ZB GaAs ((001) in-plane biaxial strain of -3%, no out-of-plane cell relaxation) was studied in PBEsol, where its average distance from each atom to its closest neighbor equals 2.403 Å, its shortest center-to-vertex distance in the Ga coordination polyhedron equals 2.403 Å and its first-shell Ga bond distance (max.) equals 2.403 Å.

Within PBEsol, HfZrC (R3m) (using the HfTiC cell parameters) is found to have an average distance from each atom to its closest neighbor of 2.200 Å and a mean bond length between the Zr site and its 3 nearest neighbours of 2.225 Å.

Within r2SCAN, β-quartz BeF2 (remark: doubtful) is found to have an average distance from each atom to its closest neighbor of 1.545 Å and an a of 4.864 Å. In the lab, it shows a = 4.9, c = 5.38 Å (diffraction).

Within PBEsol, In2GaN3 (I4/mmm) (using the Sc2GaN3 cell parameters) is found to have an average distance from each atom to its closest neighbor of 2.121 Å and a mean bond length between the In site and its 6 nearest neighbours of 2.219 Å.

GaAl2N3 (I4/mmm) (+3% uniaxial strain along [100], other dimensions held) was studied in PBEsol, where its average distance from each atom to its closest neighbor equals 2.036 Å, its shortest center-to-vertex distance in the Ga coordination polyhedron equals 2.086 Å and its first-shell Ga bond distance (max.) equals 2.091 Å.

ScInN2 (R-3m) (+5.4% shear deformation between [0001] and [1-100]) was studied in PBEsol, where its average distance from each atom to its closest neighbor equals 2.213 Å, its shortest center-to-vertex distance in the In coordination polyhedron equals 2.240 Å and its first-shell In bond distance (max.) equals 2.358 Å.

Within PBEsol, Ta3HfC4 (I4/mmm) (on the lattice of Ta3NbC4) is found to have an average distance from each atom to its closest neighbor of 2.217 Å and a mean bond length between the Hf site and its 6 nearest neighbours of 2.225 Å.

HfNi2Ga (Fm-3m) (using the TaNi2Ga cell parameters) was studied in PBEsol, where its average distance from each atom to its closest neighbor equals 2.557 Å and its mean bond length between the Hf site and its 8 nearest neighbours equals 2.557 Å.

Within PBEsol, MgAu (Pm-3m) (using the MgPd cell parameters) is found to have an average distance from each atom to its closest neighbor of 2.724 Å and a mean bond length between the Au site and its 8 nearest neighbours of 2.724 Å.

WRuN (P4/nmm) (on the lattice of TaRuN) was studied in PBEsol, where its average distance from each atom to its closest neighbor equals 2.142 Å and its mean bond length between the W site and its 5 nearest neighbours equals 2.167 Å.

1T-NbTe2 (P-3m1) (using the PdTe2 cell parameters) was studied in PBEsol, where its average distance from each atom to its closest neighbor equals 2.757 Å and its mean bond length between the Nb site and its 6 nearest neighbours equals 2.757 Å.

ω-Ti ((0001) in-plane biaxial strain of -1.5%, no out-of-plane cell relaxation) was studied in PBEsol, where its average distance from each atom to its closest neighbor equals 2.645 Å, its shortest center-to-vertex distance in the Ti coordination polyhedron equals 2.567 Å and its first-shell Ti bond distance (max.) equals 2.924 Å.